Comparing methods with experiment: lattice thermal conductivity at 300 K

### rutile-type SiO2
| source | value | notes |
|---|---|---|
| Boltzmann equation in the hybrid HSE06 | 87.1 W/(m K) | calculated |
| DFT (PBEsol) | 82.84 W/(m K) | calculated |
| PET-MAD-S 1.6+D3(BJ) (machine-learned potential) | 78.88 W/(m K) | calculated |
| PET-OMAD-S (machine-learned potential) | 80.97 W/(m K) | calculated |
| DFT (r2SCAN) | 88.36 W/(m K) | calculated |
| measured | 80 W/(m K) | thermal conductivity, single crystal, 295 K, time-domain thermoreflectance |

### Th3As4 (I-43d)
| source | value | notes |
|---|---|---|
| Boltzmann equation in r2SCAN | 3.3 W/(m K) | calculated |
| r2SCAN+rVV10 | 3.8 W/(m K) | calculated |
| measured | 5.44 W/(m K) | thermal conductivity |

### NiSi3P4 (I-42m)
| source | value | notes |
|---|---|---|
| DFT (r2SCAN) | 46 W/(m K) | calculated |
| DFT (PBEsol) | 35.95 W/(m K) | calculated |
| PET-OMat-S+D3(BJ) (machine-learned potential) | 36.65 W/(m K) | calculated |
| Boltzmann equation in the hybrid HSE06, by the Boltzmann equation in HSE06 | 47.19 W/(m K) | calculated |
| PET-MAD-S 1.6+D3(BJ) (machine-learned potential) | 27.13 W/(m K) | calculated |
| measured | 10 W/(m K) | thermal conductivity, polycrystal, 300 K, PPMS thermal transport option |

### MgCO3 (R-3c)
| source | value | notes |
|---|---|---|
| Boltzmann equation in PET-OMat, on a structure that the potential relaxed and DFT didn't, by the Boltzmann equation in a learned potential | 14.77 W/(m K) | calculated |
| measured | 7.32 W/(m K) | thermal conductivity, polycrystal, 99% dense, 308 K, steady state |
| measured | 5.83 W/(m K) | thermal conductivity, magnesite, polycrystal, 298 K, average over crystal orientations |
| measured | 5.84 W/(m K) | thermal conductivity, magnesite, 293 K |

### skutterudite CoAs3 (Im-3)
| source | value | notes |
|---|---|---|
| Boltzmann equation in r2SCAN | 23.5 W/(m K) | calculated |
| DFT (r2SCAN) | 24 W/(m K) | calculated |
| measured | 12.5 W/(m K) | thermal conductivity, polycrystal, 99.6% dense, 295 K, measured total |

### CoB (Pnma)
| source | value | notes |
|---|---|---|
| DFT (r2SCAN) | 37 W/(m K) | calculated |
| measured | 17 W/(m K) | thermal conductivity |

### CuP2 (P21/c)
| source | value | notes |
|---|---|---|
| Boltzmann equation in r2SCAN | 2.85 W/(m K) | calculated |
| Boltzmann equation in the hybrid HSE06 | 3.3 W/(m K) | calculated |
| DFT (r2SCAN) | 2.879 W/(m K) | calculated |
| DFT (PBEsol) | 4.086 W/(m K) | calculated |
| measured | 3.57 W/(m K) | thermal conductivity, single crystal, along a, 300 K, less the electrons' part, steady-state comparative method |

### D022 TaAl3 (I4/mmm)
| source | value | notes |
|---|---|---|
| DFT (r2SCAN) | 24 W/(m K) | calculated |
| measured | 11.4 W/(m K) | thermal conductivity |

### RuIn3 (P42/mnm)
| source | value | notes |
|---|---|---|
| Boltzmann equation in PET-MAD, on a structure that the potential relaxed and DFT didn't, by the Boltzmann equation in a learned potential | 4.04 W/(m K) | calculated |
| measured | 5.5 W/(m K) | thermal conductivity, 300 K, less the electrons' part, lattice part |
| measured | 2 W/(m K) | thermal conductivity, polycrystal, 290 K, steady state |

### ZnSe (F-43m)
| source | value | notes |
|---|---|---|
| Boltzmann equation in PET-MAD, on a structure that the potential relaxed and DFT didn't, by the Boltzmann equation in a learned potential | 21.61 W/(m K) | calculated |
| measured | 18 W/(m K) | thermal conductivity, 300 K, CVD material |
| measured | 19 W/(m K) | thermal conductivity, sphalerite |
| measured | 0.2 W/(cm K), or 20 W/(m K) | thermal conductivity, 300 K, n-type, approximate |
| measured | 17.68 W/(m K) | thermal conductivity, 295 K, photopyroelectric diffusivity and effusivity |

### MgAl2O4 (Fd-3m)
| source | value | notes |
|---|---|---|
| Boltzmann equation in PET-MAD, on a structure that the potential relaxed and DFT didn't, by the Boltzmann equation in a learned potential | 33.51 W/(m K) | calculated |
| Boltzmann equation in PET-OMat, on a structure that the potential relaxed and DFT didn't, by the Boltzmann equation in a learned potential | 29.14 W/(m K) | calculated |
| measured | 15 W/(m K) | thermal conductivity, ceramic |
| measured | 15.1 W/(m K) | thermal conductivity, spinel, ceramic |
| measured | 14.6 W/(m K) | thermal conductivity, spinel, 300 K |
| measured | 23 W/(m K) | thermal conductivity, single crystal, 303 K, digitized by NIST from a figure with several data sets |

### rhombohedral Sb2Te3
| source | value | notes |
|---|---|---|
| Boltzmann equation in r2SCAN+D4 | 1.49 W/(m K) | calculated |
| Boltzmann equation in the hybrid HSE06+D3, by the Boltzmann equation in HSE06 | 2.05 W/(m K) | calculated |
| r2SCAN+rVV10 | 1.6 W/(m K) | calculated |
| Boltzmann equation in r2SCAN+rVV10 | 1.61 W/(m K) | calculated |
| measured | 4.2 W/(m K) | thermal conductivity, p-type, total |
| measured | 0.024 W/(cm K), or 2.4 W/(m K) | thermal conductivity, 298 K, lattice part |
| measured | 0.04 W/(cm K), or 4 W/(m K) | thermal conductivity, 300 K |
| measured | 2.5 W/(m K) | thermal conductivity, approximate value |

### EuMg2Bi2 (P-3m1)
| source | value | notes |
|---|---|---|
| r2SCAN+rVV10 | 6.2 W/(m K) | calculated |
| measured | 3.9 W/(m K) | thermal conductivity, polycrystal, 305 K, less the electrons' part |

### Sc2Si2O7 (C2/m)
| source | value | notes |
|---|---|---|
| Boltzmann equation in PET-OMat, on a structure that the potential relaxed and DFT didn't, by the Boltzmann equation in a learned potential | 8.63 W/(m K) | calculated |
| Boltzmann equation in PET-MAD, on a structure that the potential relaxed and DFT didn't, by the Boltzmann equation in a learned potential | 10.22 W/(m K) | calculated |
| measured | 9.3 W/(m K) | thermal conductivity, polycrystal, 295 K, steady-state thermoreflectance |

### rock-salt MnO (Fm-3m)
| source | value | notes |
|---|---|---|
| r2SCAN+U | 14 W/(m K) | calculated |
| measured | 11 W/(m K) | thermal conductivity, 298 K |
| measured | 11.8 W/(m K) | thermal conductivity, manganosite, 298 K |
| measured | 0.1 W/(cm K), or 10 W/(m K) | thermal conductivity, single crystal, 310 K, Verneuil-grown, unannealed |

### Nb3B4 (Immm)
| source | value | notes |
|---|---|---|
| DFT (r2SCAN) | 89 W/(m K) | calculated |
| measured | 20.5 W/(m K) | thermal conductivity, 300 K |